Calculated properties

crystal & symmetry & case & expt. & method & remark & result \\
\hline
Cl1 Cs2 F1 & R-3m & - & - & vdW-DF-cx & - & volume 32.9 Å³/atom \\
B1 HfN & - & under uniaxial strain of -3% in the [001] direction, other dimensions fixed & - & DFT-PBE & without LO-TO splitting & highest zone-center phonon 576 cm-1 \\
Al1 Ga2 Sb3 & P3m1 & ordered P3m1 structure with 17% unlike-atom pairs & - & r²SCANh & - & calculated smallest direct gap 0.888 eV \\
Hf2 N1 & P4_2/mnm & external pressure of 4 GPa & - & DFT-r2SCAN & - & lattice constant a 5.280 Å; lattice constant c 3.222 Å; density 13.71 g/cm³; mean distance to the nearest neighbour 2.205 Å \\
CrB & Cmcm & - & a = 2.96, b = 7.81, c = 2.94 Å (diffraction, on the paper's own axes), density 6.05 g/cm³ (orthorhombic (ξ), pycnometry) & DFT-r2SCAN & - & lattice constant a 2.904 Å; lattice constant b 7.794 Å; lattice constant c 2.901 Å; density 6.352 g/cm³; mean distance to the nearest neighbour 1.958 Å; shortest distance from B to its first shell of neighbours 1.770 Å \\
Ge3 Pt1 Se3 Te1 & P4/mmm & - & - & DFT-r2SCAN & - & volume 21.5 Å³/atom \\
Mg1 Pb1 Se2 & P3m1 & - & - & revPBE & - & hole mass (harmonic mean over directions) 0.610 m_e \\
Mg1 Ru1 Sn4 & I4/mcm & (001) plane strained biaxially by +2.4%, remaining dimensions unchanged & - & DFT-PBE & doubtful & density of states within about 0.4 eV of the Fermi level 0.298 states/eV per atom; energy relative to the unstrained cell 13.16 meV/atom \\
Li2 Nb1 O6 Ta1 & R3 & under uniaxial strain of +2.4% in the [11-20] direction & - & DFT-PBEsol & - & calculated smallest direct gap 3.429 eV \\
In2GaAlO6 & P-6m2 & at 9 GPa & - & SevenNet-l3i5 (machine-learned potential) & - & lowest optical phonon at the zone centre (negative if imaginary) 88.28 cm⁻¹ \\
fluorite-type CoSi2 & Fm-3m & under uniaxial strain of -2% in the [111] direction & - & PET-MAD-S 1.6 (machine-learned potential) & - & energy relative to the unstrained cell 3.705 meV/atom; uniaxial stress, positive in tension -4.813 GPa \\
Cu1 Nb1 O3 & R-3c & under uniaxial strain of -3.6% in the [1-100] direction, other dimensions fixed & - & DFT (LDA) & doubtful & electron effective mass 0.48 m_e \\
P1 Rb6 Sb1 Te8 & Amm2 & - & - & DFT-PBE & - & formation energy -0.64 eV/atom \\
Pd2GeSi & Pmn21 & +3% uniaxial strain along [010] & - & DFT-PBE & - & density of states within about 0.2 eV of the Fermi level 0.255 states/eV per atom; energy relative to the unstrained cell 4.564 meV/atom; uniaxial stress, positive in tension 2.987 GPa \\
Ga1 Lu1 O3 & C2/m & - & - & DFT-PBEsol & doubtful: it includes the strain energy of another functional's geometry & formation energy -2.78 eV/atom \\
Ag1 Cl5 K4 & Immm & - & - & PET-OMat-S (machine-learned potential) & - & volume 30.0 Å³/atom \\
Ge5 S1 Te4 & I4/mmm & - & - & PET-OMAD-S (machine-learned potential) & - & volume 24.4 Å³/atom \\
Ge1 Sn1 & P6_3mc & - & - & SevenNet-l3i5 (machine-learned potential) & - & volume 29.1 Å³/atom \\
Si4 Ta1 Ti2 Zr1 & Pmmm & - & - & r²SCAN+rVV10 & - & density of states within about 0.2 eV of the Fermi level 0.514 states/eV per atom \\
GaBAs2 & R3m & -1.5% biaxial strain in the (0001) plane & - & DFT-PBEsol & - & strain normal to the (0001) plane 0.593 % \\
Ba2ZrHfO6 & P4/mmm & - & - & DFT-PBEsol & - & formation energy -3.44 eV/atom \\
Ge2 Pd3 Pt2 Sn3 & P3m1 & external pressure of 4 GPa & - & DFT-r2SCAN & - & change in volume -3.713 % \\
Fe2 Sn1 & Cmmm & - & - & BLYP & - & density of states within about 0.4 eV of the Fermi level 1.071 states/eV per atom; largest spin moment on one atom 1.734 μB \\
Li2MnCl4 & Fmmm & - & - & MACE-MPA-0 (machine-learned potential) & - & formation energy -1.59 eV/atom \\